First-principles data

HfO2 in Pmn21 by GGA-PBEsol => volume per atom 10.9 Å³ per atom; vs measured: HfO2 (P21/c): volume 11.53 Å³/atom (diffraction)
Pt3VY2 in R-3m by r²SCAN => volume per atom 18.7 Å³ per atom
PdAuCoSn2 in P3m1 by GGA-PBEsol => E_f -0.20 eV per atom
Mg2ZnCaO4 in Pmm2 by MS-PBEl => volume per atom 10.9 Å³ per atom
InB4NAs4 in R3m, +2.4% biaxial strain in the (10-10) plane by r²SCAN => wavenumber of the lowest-lying optical phonon at the Brillouin zone centre (negative if imaginary) 67.22 cm^-1
MoNb2Zr3N6 in P3m1 by MACE-MPA-0 (machine-learned potential) => Hill-averaged shear modulus GH 118.4 GPa, E_Hill 310.1 GPa, C11 469.2 GPa, C12 155.7 GPa, C13 183.1 GPa, C33 458.5 GPa
Zn2Cd2SSe3 in R3m by r²SCAN (remark: without LO-TO splitting) => top zone-centre optical mode 288 cm^-1
vanadium tetrafluoride in P21/c by PBEsol+SOC => largest on-site spin moment 0.982 Bohr magnetons, magnitude of the largest atomic orbital magnetic moment 0.029 Bohr magnetons
Rb4HCl2Br in P2/m, +1% uniaxial strain along [100] by PBEsol+D3(BJ) (remark: without LO-TO splitting) => top zone-centre optical mode 478 cm^-1
AuPdAgZr in Pmmm by GGA-PBEsol => calculated Eg 0.00 eV
aluminium arsenate in Cmmm by HSE06 => calculated minimum vertical band gap 3.526 eV, harmonic average of the effective mass of holes over crystal directions 1.250 m0
NbZrN2 in Pmmn by r²SCAN => theoretical density 7.738 g/cc, mean nearest-neighbour distance 2.226 Å, lattice parameter along the a axis 3.175 Å, lattice parameter b 4.512 Å, c-axis length 6.356 Å, avg. NN distance at the Nb site (6 neighbors) 2.245 Å
SnInRbBr6 in P312 by r²SCAN (remark: without LO-TO splitting) => top zone-centre optical mode 177 cm^-1
TiNbCN in P-3m1 by PET-MAD-S 1.6 (machine-learned potential) => Hill-averaged shear modulus GH 158.8 GPa, E_Hill 394.5 GPa, C11 486.6 GPa, C12 103.0 GPa, C13 136.9 GPa, C33 584.1 GPa; vs measured: TiNbCN (alloy, Fm-3m): Young's modulus 460 GPa (sound velocity)
Al4GaInPd4 in C2/m by PET-OMat-S (machine-learned potential) => volume per atom 17.2 Å³ per atom
BaSbO3 in R-3 by HISS+SOC (remark: without LO-TO splitting) => top zone-centre optical mode 696 cm^-1; vs measured: BaSbO3 (breathing-distorted cubic perovskite, Fm-3m): highest zone-centre phonon 672 cm⁻¹ (powder, Raman scattering)